Simulation summary

compound	space group	system	observed	functional	remark	result
Pb3Mg3S2Se4	P-3m1	-	-	SevenNet-l3i5 (machine-learned potential)	without LO-TO splitting	highest optical phonon frequency at Γ 258 cm-1
SbAs5S3Se6	Cm	uniaxially strained by -1.5% along [100]	-	rev-vdW-DF2	-	average volume per atom 23 Å3/atom
corundum-type V2O3	R-3c	biaxial ε_∥ = -0.5%, (11-20) plane	-	DFT-LDA	-	net spin moment 0.4 μB/atom
Heusler FeCo2Ge	Fm-3m	-1% biaxial strain in the (001) plane	-	GGA-PBEsol	-	mean Fermi velocity ⟨v_F⟩ 2.132 10⁵ m/s; spin polarisation in the vicinity of the Fermi level -66.72 %; highest spin moment of any atom 2.740 Bohr magnetons; E_strain 0.900 meV/atom; mean in-plane stress σ_∥ (positive = tensile) -0.696 GPa
ordered W0.75Mo0.25O3	Pmm2	biaxial ε_∥ = -0.5%, (010) plane	-	r²SCAN	-	E_strain 0.648 meV/atom; mean in-plane stress σ_∥ (positive = tensile) -1.200 GPa
Co7Ag	P-6m2	-	-	SOGGA	-	average DOS within approximately ±0.2 eV of the Fermi level 0.739 states/eV per atom; spin polarisation in the vicinity of the Fermi level -58.30 %; highest spin moment of any atom 1.652 Bohr magnetons
Ta2VO6	P42/mnm	+1% biaxial strain in the (100) plane	unstrained Ta2VO6 (P42/mnm): volume = 11.05 Å³/atom (diffraction)	r²SCAN	not the ground state	average volume per atom 12 Å3/atom
Cu2ZnZrSe3Te	Cm	-	-	SevenNet-l3i5 (machine-learned potential)	-	lowest zone-center optical phonon frequency (negative if imaginary) 57.78 cm-1
Ni2MoS2Se4	P3m1	-	-	vdW-DF-cx	doubtful: it includes the strain energy of another functional's geometry	formation enthalpy -0.4 eV per atom
Lu2SeO5	Aem2	-	-	r2SCAN+D3(BJ)	-	formation enthalpy -2.8 eV per atom
YRu4Pb6	I-42m	-	-	AM05	-	average DOS within approximately ±0.4 eV of the Fermi level 0.705 states/eV per atom
ZrAuAl	Imma	-	-	PET-MAD-S 1.6 (machine-learned potential)	-	average volume per atom 18 Å3/atom
Y2Ru3Cu	R-3m	-	-	BEEF-vdW	-	average DOS within approximately ±0.2 eV of the Fermi level 1.147 states/eV per atom
GdCoAl2	Cmmm	-	-	MACE-MPA-0 (machine-learned potential)	-	formation enthalpy -0.5 eV per atom
AgCN	R3m	-0.5% biaxial strain in the (11-20) plane	-	DFT-LDA	doubtful: it relaxed to a cell whose proportions differ from the given one's by over 8%	harmonic average of the effective mass of holes over crystal directions 1.152 mₑ; E_strain 0.777 meV/atom; mean in-plane stress σ_∥ (positive = tensile) -1.458 GPa
Hg6ZnCd5Se4Te8	Fmm2	+2.4% shear deformation between [100] and [010]	-	SOGGA11	-	E_strain 0.578 meV/atom; τ 0.216 GPa
tetragonal GeO2	-	-	volume = 9.23 Å³/atom (diffraction)	PET-MAD-S 1.6 (machine-learned potential)	-	average volume per atom 9 Å3/atom
NiPd2Fe	P4/mmm	-	-	DFT-LDA	-	average DOS within approximately ±0.2 eV of the Fermi level 0.885 states/eV per atom; spin polarisation in the vicinity of the Fermi level -64.65 %; highest spin moment of any atom 3.009 Bohr magnetons; magnetocrystalline anisotropy energy (MAE, easy axis positive) -0.052 meV/atom; magnetocrystalline anisotropy energy density (positive for an easy axis) -0.646 MJ/m³; element-resolved orbital moment for the most magnetic element 0.097 Bohr magnetons
Lu2AsTe	P63/mmc	-	-	r²SCAN	-	average DOS within approximately ±0.2 eV of the Fermi level 0.407 states/eV per atom; G_H 52.46 GPa; VRH-averaged elastic modulus E 129.0 GPa; elastic stiffness c11 135.4 GPa; elastic stiffness c12 44.29 GPa; elastic stiffness c13 54.21 GPa
InB5N3P3	Cm	-	-	HSE	doubtful: it includes the strain energy of another functional's geometry	formation enthalpy -0.3 eV per atom
Mo3Au5	Cmmm	-	-	PET-OMat-S (machine-learned potential)	-	formation enthalpy 0.3 eV per atom
Sc3Zr3MnSb2	P-62m	-	-	vdW-DF2	doubtful: it includes the strain energy of another functional's geometry	formation enthalpy -0.4 eV per atom
Zn2Ge2PAs3	P1	+2% uniaxial strain along [100]	-	r²SCAN	-	longest As–neighbour distance in the first coordination sphere 2.540 Å; average lateral strain -0.439 %
FeCoC	P2/m	up-down-up-down spin configuration	-	DFT-LDA	-	highest spin moment of any atom 0.658 Bohr magnetons; ΔE vs. the FM-start solution 40.98 meV per Fe atom
TiV3Cr8	P-4m2	-	-	PET-OMat-S (machine-learned potential)	-	elastic stiffness c44 76.24 GPa; VRH Poisson's ratio 0.352; speed of sound (longitudinal, polycrystalline) 6.618 km/s; polycrystalline shear wave velocity 3.163 km/s; Debye characteristic temperature from elastic data 453.2 K
CdNb2O6	C2/m	biaxial ε_∥ = -3.6%, (001) plane	-	HSE06+BSE	-	binding energy of the lowest Q = 0 exciton 0.490 eV; 589 nm reflectivity 14.63 %; refractive index n (λ = 589 nm) 2.239
MnRuSi2	P21	-	-	r²SCAN	-	net spin moment 0.7 μB/atom
ZrB12	Fm-3m	-	-	SevenNet-0 (machine-learned potential)	-	formation enthalpy -0.3 eV per atom
ordered ZnSe0.2Te0.8	I-4	-	-	HSE	-	formation enthalpy -0.7 eV per atom
Sr2CaZr3O9	Pm	-	-	r²SCAN	-	density 5.164 g/cm³; average distance from each atom to its closest neighbor 2.167 Å; length of lattice vector a 5.723 Å; length of lattice vector b 24.45 Å; c-axis lattice parameter 5.819 Å; lattice angle β of the conventional cell 90.10 degrees
MgO	Pm-3m	at 8 GPa	-	GGA-PBEsol	-	harmonic average of the effective mass of holes over crystal directions 1.108 mₑ
TiAlO3	Pnma	-	-	GGA-PBEsol	-	average volume per atom 9 Å3/atom